Benchmark for monoclinic TlGaS2 (C2/c)

Band gap: experiment: 2.55 eV (monoclinic layered, 10 K) | calculated: DD-RSH-CAM with spin-orbit coupling 2.43 eV; hybrid DFT (HSE06) 2.29 eV; DFT (r2SCAN) 2.04 eV; r²SCAN+rVV10 1.91 eV; HSEsol 2.20 eV